KPH2 in Imm2; hybrid DFT (HSE06); volume: 20.8 Å³ per atom
HfTiRuZn in I4/mmm; r2SCAN+SOC; volume: 16.1 Å³ per atom
KRbSrZn2Se4 in Cm; DFT-PBEsol (remark: without LO-TO splitting); highest phonon wavenumber at q = 0 (without LO–TO splitting): 234 cm-1
RbKS5 in Cm, on the lattice of RbKSe5; hybrid DFT (HSE06); theoretical Eg (direct): 2.263 eV
ZrSn3S7Se in P3m1; vdW-DF3-opt1; formation energy from the elements: -0.80 eV/atom
NaTe in P63/mmc; vdW-DF3-opt1; volume: 31.1 Å³ per atom
ordered In0.6Al0.4P0.2Sb0.8 in R3m, +3% biaxial strain in the (0001) plane, other dimensions held; DFT-PBEsol (remark: without LO-TO splitting); highest phonon wavenumber at q = 0 (without LO–TO splitting): 395 cm-1
greenockite (cadmium monosulfide), +3% biaxial strain in the (0001) plane; PBEsol+D3; strain energy Es: 12.29 meV per atom; avg. in-plane stress (+ = tension): 2.647 GPa
L10 VPt, +1.5% biaxial strain in the (100) plane; OFR2; volume: 14.2 Å³ per atom; vs observed: unstrained VPt (P4/mmm): volume = 14.08 Å³/atom (diffraction)
HfNbCu in P4/nmm; DFT (r2SCAN); near-Fermi-level density of states (DOS, window half-width ≈ 0.2 eV): 0.772 states/eV per atom; c-axis unscreened plasma energy: 3.584 eV; direction-averaged ρλ: 8.802 10⁻¹⁶ Ω m²; product of resistivity and electron mean free path in the ab plane: 6.913 10⁻¹⁶ Ω m²; ρ × λ parallel to the c axis: 19.42 10⁻¹⁶ Ω m²
ordered Ca2MgSb1.5As0.5 in Cm; mBEEF; formation energy from the elements: -1.01 eV/atom
Ti2N2O in I4/mmm; DFT-PBEsol (remark: doubtful: two programs disagree under PBEsol); average lattice thermal conductivity at room temperature: 22.64 W/(m K); lattice thermal conductivity perpendicular to the c axis at room temperature: 23.17 W/(m K); direction-averaged lattice contribution to the thermal conductivity at room temperature with every element isotopically pure: 22.80 W/(m K)
Ti2Pt in I4/mmm; hybrid DFT (HSE06) (remark: without LO-TO splitting); highest phonon wavenumber at q = 0 (without LO–TO splitting): 346 cm-1
InAlBP3 in Cm, +2.4% uniaxial strain along [010], other dimensions held; WC; strain energy Es: 4.761 meV per atom; uniaxial stress σ (positive in tension): 3.551 GPa
Cd3PbSe4 in Pm-3m; DFT-PBEsol; formation energy from the elements: -0.45 eV/atom
WC-type ruthenium monoboride, -1% biaxial strain in the (10-10) plane; DFT-PBEsol (remark: without LO-TO splitting); highest phonon wavenumber at q = 0 (without LO–TO splitting): 577 cm-1